Computed values

CeHI2 (P6_3/mmc, No. 194) | r²SCAN+D3(BJ) | formation energy: -1.57 eV per atom
ordered Ba0.5Sr0.25Ca0.25 (Cmmm, No. 65) | GGA-PBEsol | formation energy: 0.02 eV per atom
LaAl2SiSn (P3m1, No. 156) | PET-OMAD-S (machine-learned potential) | formation energy: -0.35 eV per atom
TaPt (Cmcm, No. 63) | GGA-PBEsol | formation energy: -0.57 eV per atom
Ni2CuAl (P4/mmm, No. 123) | GGA-PBEsol | formation energy: -0.42 eV per atom [measured: Ni2CuAl (alloy, Pm-3m): formation enthalpy = -155.6 kJ/mol (high-temperature direct reaction calorimetry)]
Nb3ReS8 (R3m, No. 160) | HSE06+D3(BJ) | formation energy: -1.23 eV per atom
CdGaAlSeS2Te (P1) | r²SCAN+SOC | formation energy: -0.84 eV per atom
ordered Ba1.5Sr0.5CdSb2 (Cm, No. 8) | HSE06 | formation energy: -1.04 eV per atom
PbZnSeTe (Cc) | PET-OMAD-S (machine-learned potential) | formation energy: -0.39 eV per atom
MgHg4Te5 (R3m) | r²SCAN | formation energy: -0.37 eV per atom
ordered In0.8Ga0.2P0.2As0.8 (Imm2, No. 44) | HSE06 | formation energy: -0.36 eV per atom
YRhNi (Imma, No. 74) | MS0 | formation energy: -0.60 eV per atom